Simulation summary

AM05+SOC gives UAsTe in P4/nmm (+1.5% biaxial strain in the (001) plane) a computed VBM–CBM gap of 0.0 eV. In the lab, unstrained UAsTe (UGeTe type, I4/mmm) shows a band gap of 0 eV (metallic, no gap). mBEEF predicts that InSnTe2 in P4/mmm has a cell volume per atom of 31 Å^3/atom. GGA-PBEsol predicts that IrTa₂ in No. 139 has a frequency of the lowest Γ-point optical mode (negative values denote imaginary frequencies) of 110.1 cm-1. HSE12 gives α-N in Pa-3 (at 2 GPa) (remark: doubtful: the result may owe much to the strain of another method's geometry) a computed VBM–CBM gap of 9.8 eV. In the lab, N2 (Pa-3) shows an optical gap of 8.5 eV (film, 6 K, VUV absorption). r2SCAN meta-GGA gives Fe₃Mn in No. 51 (uniaxial strain ∥ [100]: +3%) a magnetic moment per atom of 2.9 Bohr magnetons per atom. PET-OMAD-S (machine-learned potential) predicts that CaCu2Se2 in P-3m1 has a ΔH_f of -0.8 eV atom⁻¹. GGA-PBEsol gives PdPtGeSi in No. 6 (uniaxial strain ∥ [001]: -2%) a density of electronic states g(E) within roughly 0.2 eV on either side of the Fermi level of 0.240 states/eV per atom, an energy relative to the unstrained structure of 2.797 meV atom⁻¹ and a σ_uniaxial (tensile > 0) of -2.948 GPa. SG4 gives Cu₂AgAsTe₄ in No. 121 a ΔH_f of 0.0 eV atom⁻¹. SCAN+rVV10 gives magnesium metasilicate post-perovskite in No. 63 (under biaxial strain of -3% in the (001) plane) a median photon energy of the optical transitions of 15.03 eV. vdW-DF-cx gives Sn₂CuAg₂Ni₃ in No. 6 a density of electronic states g(E) within roughly 0.2 eV on either side of the Fermi level of 0.524 states/eV per atom. OFR2 predicts that InPtLaO₆ in No. 149 (in the unit cell of LaPtAlO₆) has a density of electronic states g(E) within roughly 0.2 eV on either side of the Fermi level of 0.835 states/eV per atom. SevenNet-l3i5 (machine-learned potential) predicts that PbTl₂HgBr₄ in No. 12 (under biaxial strain of -1.5% in the (100) plane) (remark: doubtful: it relaxed to a cell whose proportions differ from the given one's by over 8%) has an energy relative to the unstrained structure of 0.619 meV atom⁻¹ and an average in-plane stress (tensile positive) of -0.178 GPa.